Simulation summary

We ran WC on CaMnSO2 (P4/mmm) (at 6 GPa) and found that its magnetic moment is 0.00 μB/atom.

We ran LDA+U on WVO4 (Immm) and found that its largest atomic spin magnetic moment is 1.711 Bohr magnetons.

When AlPO4 (I-4) (under biaxial strain of +2% in the (001) plane) is calculated with LDA, the average ε_∞ is 2.132, the isotropically averaged refractive index n(λ → ∞) is 1.460 and the n_e − n_o is -0.001. Measurements on unstrained AlPO4 (P3221) find an electronic permittivity of 2.35 (along c, optical value quoted from Weber's handbook). Measurements on unstrained AlPO4 (berlinite, hexagonal, P3121) find a refractive index of 1.529 (at 589 nm).

We ran PBEsol on CdRhPtBi (F-43m) and found that its near-Fermi-level density of states (DOS, window half-width ≈ 0.2 eV) is 0.908 states/eV per atom and its mean Fermi speed is 3.433 10⁵ m/s.

When W2NbCrN4 (P3m1) is calculated with r2SCAN+rVV10, the near-Fermi-level density of states (DOS, window half-width ≈ 0.4 eV) is 0.471 states/eV per atom.

We ran LDA on MgAg2 (Immm) (-1.5% uniaxial strain along [001]) and found that its unit-cell edge length a is 3.023 Å, its lattice parameter b is 3.822 Å, its c lattice constant is 8.584 Å, its calculated density is 8.037 g/cm^3, its mean nearest-neighbour (NN) spacing is 2.825 Å and its distance from magnesium to the closest atom in its first coordination shell is 2.825 Å.

When a sheet of ZrSnS4 is calculated with LDA, the ionization potential is 6.67 eV.

We ran PET-MAD-S 1.6 (machine-learned potential) on fluorite-type TiH2 (+2.4% uniaxial strain parallel to [111]) and found that its mean atomic volume is 7.3 Å³ per atom. In the lab, unstrained TiH2 (Fm-3m) shows a volume of 7.42 Å³/atom (diffraction).

When Mg2CdZn2Te5 (Imm2) is calculated with MACE-MPA-0 (machine-learned potential), the frequency of the lowest Γ-point optical mode (negative values denote imaginary frequencies) is 31.11 1/cm.

We ran MACE-MPA-0 (machine-learned potential) on NaYZr2O6 (Fm-3m) and found that its mean atomic volume is 14.2 Å³ per atom.

When sudburyite (PdSb) is calculated with PBE, the mean atomic volume is 21.1 Å³ per atom. In experiments on it, the volume is 20.10 Å³/atom (diffraction).

When CrMo3O12 (Pm) (+0.5% uniaxial strain along [010]) is calculated with rVV10, the unit-cell edge length a is 3.988 Å, the lattice parameter b is 3.667 Å, the c lattice constant is 13.86 Å, the calculated density is 4.358 g/cm^3, the mean nearest-neighbour (NN) spacing is 1.748 Å and the distance from oxygen to the closest atom in its first coordination shell is 1.579 Å.